Simulation summary

Crystal, Space group, Case, Theory, Remark, Result, observed
MgSn2Br6, P-31m, -, LDA, -, conduction-band effective mass 0.32 m0, -
Sn2GeSSe5, Cm, -, r2SCAN+D3(BJ), -, average spacing between neighboring layers 6.174 Å, -
Ni (nickel), -, "thin film exposing the (110) face, thickness of about 9 Å, with substitution of the outermost Ni by Pd", PBE, -, "near-Fermi-level density of states (DOS, window half-width ≈ 0.2 eV) 1.630 states/eV per atom; degree of spin polarisation around E_F -72.74 %; maximum atom-resolved spin moment 0.751 μB", -
ordered ZrSe₁.₅S₀.₅, "P2₁, no. 4", -, PET-MAD-S 1.6 (machine-learned potential), -, VRH shear modulus G 30.03 GPa; polycrystalline Young's modulus (Hill) 78.05 GPa; max. Γ phonon freq. (computed cell) 276.7 cm-1; enthalpy of mixing ΔH_mix from the P21/c end members ZrS₂ and ZrSe₂ 11.97 meV atom⁻¹, -
rutile titania, -, "(001) facet, 5.8 Å thick", HSE06, -, ionisation energy 7.78 eV, "ionisation energy 7.57 eV (single crystal, (001) face, UPS work function plus XPS valence-band edge)"
ordered SnSe₀.₅Te₀.₅, "R3̄m, no. 166", "Bi replacing Sn (BiSn), 1 out of 14", PET-OMat-S (machine-learned potential), -, energy of substitution 0.47 eV, -
CoPd, R-3m, "(11-20) surface, 9.2 Å film", PET-OMat-S (machine-learned potential), -, surface energy 1.68 J/m², -
ordered Ga₀.₅Al₀.₅As, "P3m1, no. 156", "Ge replacing Al (GeAl) (site 2 of 3), Ge doping level: 8.33%", SCAN, "doubtful: the moment doesn't fit the electron count, so bands are partly filled on this k-mesh", net spin magnetisation per cell 0.576 μB; maximum atom-resolved spin moment 0.061 μB, -
Sr₂HfTiO₆ (strontium hafnium titanium oxide), "I4/m, no. 87", "(100) facet, 5.6 Å thick", LDA+U, doubtful: it includes the strain energy of another functional's geometry, surface energy 1.30 J/m², -
Sb₂Te₃ (antimony(III) telluride), -, "two-dimensional (2D) nanosheet, -2% in-plane biaxial strain", HSE03, -, ionisation energy 4.99 eV, -
F1 P1 Sr1 Zn1, -, "thin film exposing the (100) face, thickness of about 8 Å, with substitution of the outermost Zn by Cd", HSE06@PBE, -, conduction band minimum below the vacuum level 2.91 eV, -
NiSi (nickel monosilicide), "Pmmn, no. 59", "(001) facet, 4.7 Å thick", PBEsol, -, work function 4.45 eV, NiSi (Pnma): work function 4.7 eV
ordered In₀.₅Al₀.₅P, "P3m1, no. 156", -, PBE, -, V/N 23.5 Å3/atom, -
CaPbI4, P2/m, -, HSE06, doubtful: it includes the strain energy of another functional's geometry, enthalpy of mixing ΔH_mix from the P3̄m1 end members PbI₂ and CaI₂ -1.669 meV atom⁻¹, -
Hf3 N6 O2 S1 Zr3, "Cm, no. 8", -, PBEsol, -, direction-averaged hole mass m_h (harmonic mean) 0.652 m0; enthalpy of mixing ΔH_mix from the Cm end members HfZrN₂O and HfZrN₂S 60.41 meV atom⁻¹, -
CrVO3, R3c, -, PBEsol, -, "near-Fermi-level density of states (DOS, window half-width ≈ 0.4 eV) 0.434 states/eV per atom; degree of spin polarisation around E_F -93.04 %; maximum atom-resolved spin moment 1.940 μB", -
CaSO₃ (calcium sulfite), "Pnma, no. 62", -, PBE, -, conduction-band effective mass 1.35 m0, -
InGaS2, Pmn21, "(100) surface, 3.8 Å film", WC, doubtful: it includes the strain energy of another functional's geometry, surface energy 0.25 J/m², -
wurtzite cadmium sulphide, -, "Te replacing S (TeS), 1 out of 24", MACE-MPA-0 (machine-learned potential), -, energy of substitution 0.60 eV, -
ordered NbAs₀.₅P₀.₅, "Imm2, no. 44", "(010) facet, 8.6 Å thick", PBEsol, -, work function 4.62 eV, -
perovskite barium hafnium sulfide, -, -, HSE06@PBE, -, computed energy gap 2.18 eV, -
Th-Co-Sn-Pb compound Th₃Co₃Sn₂Pb, "Amm2, no. 38", -, r2SCAN, -, mass density 11.38 g/cm^3; mean NN distance 2.797 Å; a-axis lattice constant 4.049 Å; b 12.73 Å; c-axis lattice parameter 7.458 Å; average distance between Sn and its 12 nearest neighbours 3.092 Å, -
Au-Cd compound AuCd, "R3̄m, no. 166", "(112̄0) facet, 10.5 Å thick", PBEsol, -, surface energy 0.90 J/m², -
S2 Se4 Sn3, "R3, no. 146", -, PBE+D3(BJ), -, conduction-band effective mass 0.29 m0, -